Simulation summary

We ran BLYP on La2PdMgSb2O2 (P-4m2) (remark: doubtful: it includes the strain energy of another functional's geometry) and found that its formation energy is -1.96 eV per atom.

We ran r²SCAN on orthorhombic Mn3Co2PtNi2 (Fmm2) ((001) plane strained biaxially by +2.4%, remaining dimensions unchanged) (remark: doubtful: it relaxed to a cell whose proportions differ from the given one's by over 8%) and found that its density of states within about 0.4 eV of the Fermi level is 0.627 states/eV per atom, its largest spin moment on one atom is 3.924 μB, its energy relative to the unstrained cell is 14.27 meV/atom and its mean in-plane stress, positive in tension is 7.159 GPa.

When LiAlSiGeO6 (P2) (+1% biaxial strain in the (010) plane, other dimensions held) is calculated with rigid-ion Morse (force field), the energy relative to the unstrained cell is 2.305 meV/atom and the mean in-plane stress, positive in tension is 2.601 GPa.

In the lab, unstrained C6H4BBrO2 (C2/c) shows a volume of 12.09 Å³/atom (120 K, diffraction). When C6H4BBrO2 (C2/c) (-2.25% biaxial strain in the (001) plane) is calculated with HSE06+D3, the volume is 11.8 Å³ per atom.

We ran WC on cubic TaMo2 (Fd-3m) and found that its density of states within about 0.2 eV of the Fermi level is 1.083 states/eV per atom.

When Ag4SiGeS6 (P1) (-1% uniaxial strain along [100]) is calculated with HSE06, the computed smallest direct gap is 2.074 eV.

When Cs2NiF4 (I4/mmm) is calculated with r²SCAN, the elastic Debye temperature is 235.8 K.

When monoclinic Mn5Co2Ni5 (C2/m) is calculated with PET-OMat-S (machine-learned potential) (remark: without LO-TO splitting), the highest zone-center phonon frequency is 266 cm⁻¹.

When rhombohedral PbCd4S5 (R3m) is calculated with r²SCAN, the lattice constant a is 4.186 Å, the lattice constant c is 53.72 Å, the density is 4.993 g/cm³ and the mean distance to the nearest neighbour is 2.573 Å.

We ran vdW-DF-C09 on tetragonal Sr2CuNiO3Se (P4/nmm) and found that its density of states within about 0.4 eV of the Fermi level is 0.455 states/eV per atom, its spin polarisation near the Fermi level is 1.58 % and its largest spin moment on one atom is 0.793 μB.

When triclinic C10H6S2 (P-1) (under an applied pressure of 1 GPa) is calculated with LDA, the mean electron effective mass is 1.42 electron masses.

We ran PET-OMat-S (machine-learned potential) on cubic KNbSe3 (Pm-3m) and found that its volume is 27.1 Å³ per atom.

When tetragonal AgTl5 (I4/mcm) is calculated with HSE12s, the volume is 29.2 Å³ per atom.

We ran PBEsol on tetragonal Ba2SrRuSe6 (I4/m) and found that its net magnetic moment is 0.08 μB per atom.

We ran PBEsol on Ag2CdSiS3Te (Pm) and found that its hole mass (harmonic mean over directions) is 0.714 m_e and its energy relative to the Cm order is 6.179 meV/atom.

We ran PBEsol on orthorhombic Ca3CdS4 (Pmmm) and found that its volume is 21.8 Å³ per atom.

We ran PBEsol on rhombohedral ScInGaTiO6 (R3) and found that its net magnetic moment is 0.07 μB per atom.

When tetragonal CO2 (carbon dioxide) (P4_2/mnm) (under an applied pressure of 1.5 GPa) is calculated with HSE06+D3 (remark: doubtful: two programs disagree under rVV10), the hole mass (harmonic mean over directions) is 2.470 m_e.

We ran PBEsol on Ti2Mn2Ir2GaSi (C222) (spins 120° spiral) and found that its net magnetic moment is 0.00 μB per atom.

In the lab, C10H2Cl2O2S2 (P21/c) shows a volume of 14.55 Å³/atom (100 K, diffraction). When monoclinic C10H2Cl2O2S2 (P2_1/c) is calculated with r2SCAN+D3(BJ), the volume is 13.9 Å³ per atom.

When tetragonal UPd2Ge2 (I4/mmm) is calculated with HSE06, the net magnetic moment is 0.00 μB per atom.

When orthorhombic Zr2NbCo2 (Immm) is calculated with HSE06, the bulk modulus is 164 GPa.

We ran HSE06 on tetragonal W2MnPtNi2 (P4mm) and found that its computed band gap is 0.00 eV.

We ran PBEsol on orthorhombic Si2CO6 (C222) and found that its lowest optical phonon at the zone centre (negative if imaginary) is -145.5 cm⁻¹.